| Formula | Symmetry | Case | Theory | Remark | Result | experimental value |
|---|---|---|---|---|---|---|
| orthorhombic SnSi₃C₂Ge₂ | Amm2 | at 1.5 GPa | PBEsol | - | density of states within about 0.2 eV of the Fermi energy 0.214 states/eV per atom | - |
| gamma-TiCu | P4/nmm | - | PBEsol | - | volume per atom 13.8 Å³/atom | volume 14.22 Å³/atom (diffraction) |
| PtFe2O4 | Imma | - | PBE+U | - | lattice constant a 6.041 Å; lattice constant b 6.321 Å; c-axis lattice parameter 8.828 Å | - |
| tetragonal AgLiSe | P4/nmm | (001) in-plane biaxial strain of -2% | revTPSS | - | calculated energy gap 0.65 eV | - |
| orthorhombic TaCuS₃ | Pnma | +1.5% biaxial (001) strain at constant perpendicular cell length | HSE06 | - | calculated energy gap 1.14 eV | unstrained TaCuS3 (Pnma): band gap 1.24 eV (photoluminescence) |
| orthorhombic CdTe₅ | Pmna | - | PET-OMat-S (machine-learned potential) | doubtful: it includes the strain energy of another functional's geometry | ΔEf 0.07 eV atom⁻¹ | - |
| rhombohedral bismuth arsenide (BiAs) | R3m | - | MACE-MPA-0 (machine-learned potential) | doubtful: it relaxed to a cell whose proportions differ from the given one's by over 8% | volume per atom 29.2 Å³/atom | - |
| tetragonal Pb₅S₄Se | I4/mmm | - | HSE06 | - | calculated energy gap 0.51 eV | - |
| TiTaSi2 | Pmm2 | - | PBEsol | - | density of states within about 0.2 eV of the Fermi energy 0.555 states/eV per atom; average electron speed at the Fermi level 4.931 10⁵ m/s | - |
| nevskite (bismuth monoselenide) | - | (0001) in-plane biaxial strain of +1.6% | GFN1-xTB (tight binding) | - | volume per atom 26.9 Å³/atom | unstrained BiSe (Fm-3m): volume 26.87 Å³/atom (diffraction) |
| SrBaZr2O6 | Amm2 | - | PBE | doubtful | hole effective mass mh* harmonically averaged over directions 1.340 mₑ | - |
| cubic TiHfSrBaO₆ | F4̄3m | (001) in-plane biaxial strain of -2.4% | PBEsol | - | volume per atom 12.7 Å³/atom | - |
| wurtzite gallium nitride | - | (0001) in-plane biaxial strain of +2% | PBE | - | calculated energy gap 1.47 eV | unstrained GaN (wurtzite, P63mc): band gap 3.5 eV |
| orthorhombic GaSc₄YN₆ | Cmmm | +1.6% biaxial (010) strain at constant perpendicular cell length | r2SCAN | - | mean biaxial stress (tension positive) 6.848 GPa | - |
| orthorhombic ZnCuSc | Cmcm | - | AM05 | - | density of states within about 0.2 eV of the Fermi energy 0.561 states/eV per atom | - |
| orthorhombic MnGd₃B₅Si₂ | Cmcm | - | PBE+U | - | highest spin moment of any atom 6.910 Bohr magnetons | - |
| trigonal PbSnCaCl₆ | P312 | (0001) in-plane biaxial strain of +1.2% | PBEsol | - | (0001) out-of-plane strain -1.980 % | - |
| Cu2ZnSnO4 | P-3m1 | -2.4% biaxial strain in the (0001) plane, other dimensions held | MACE-MPA-0 (machine-learned potential) | - | E_strained − E_unstrained 10.94 meV per atom; mean biaxial stress (tension positive) -5.542 GPa | - |
| rhombohedral Bi₂Au₄Na | R3̄m | - | MACE-MPA-0 (machine-learned potential) | - | ΔEf -0.07 eV atom⁻¹ | - |
| tetragonal silica (SiO₂) | I4/mmm | at 12 GPa | PBE | - | hole effective mass mh* harmonically averaged over directions 1.701 mₑ | - |
| Ti2CrN3 | C2/m | +4.5% shear strain between [010] and [001] | PBEsol | - | avg. NN distance rNN 2.035 Å; minimum distance from Ti to its nearest neighbors 2.028 Å; maximum distance from Ti to its first-shell neighbors 2.126 Å | - |
| GST124 (GeSb₂Te₄) | - | isolated sheet | PBEsol | doubtful: the k-points may have missed a band edge, or a crossing of bands | E_vac − E_VBM 4.55 eV | - |
| tetragonal CdSnO₂ | P4mm | - | rVV10 | doubtful: the cell is unstable against strain in DFT | elastic constant C11 43.65 GPa; elastic constant C12 57.24 GPa; elastic constant C13 16.32 GPa; elastic constant C33 26.83 GPa; elastic constant C44 -13.25 GPa | - |
| monoclinic Ni₂Se₃O₈ | C2/c | - | r2SCAN | - | highest spin moment of any atom 1.690 Bohr magnetons | - |
| rhombohedral Cr₂GaCuSe₆ | R3 | ε_[0001] = -0.5%, uniaxial | PBEsol | - | net magnetic moment μ 0.44 μB per atom | - |
| rock salt tantalum nitride | - | - | PBE | - | volume per atom 10.8 Å³/atom | TaN (P6/mmm): volume 11.31 Å³/atom (diffraction) |
| trigonal Sn₄ZrS₁₀ | P3̄m1 | (0001) in-plane biaxial strain of +0.8% | PBE+D3(BJ) | - | (0001) out-of-plane strain -0.637 % | - |
| rhombohedral Tl₃EuSi₇ | R3̄c | - | PBE+U | - | lattice constant a 10.48 Å; c-axis lattice parameter 18.87 Å | - |
| hexagonal CrLaGe₃ | P6₃/mmc | antiferromagnetic order between adjacent (0001) planes | LDA | - | density of states within about 0.4 eV of the Fermi energy 0.599 states/eV per atom; highest spin moment of any atom 1.361 Bohr magnetons | CrLaGe3 (hexagonal perovskite, P63/mmc): ordered moment 1.4 μB (for Cr, 5 K, neutron powder diffraction) |
| tetragonal WZrTe₈ | P422 | - | WC | - | density of states within about 0.2 eV of the Fermi energy 0.290 states/eV per atom | - |
| rhombohedral FeRuBi₂O₆ | R3 | (0001) in-plane biaxial strain of -1% | PET-OMat-S (machine-learned potential) | - | volume per atom 13.2 Å³/atom | - |
| rhombohedral Ge₂SnTiO₆ | R3m | - | HSEsol | - | calculated minimum direct band gap 2.943 eV | - |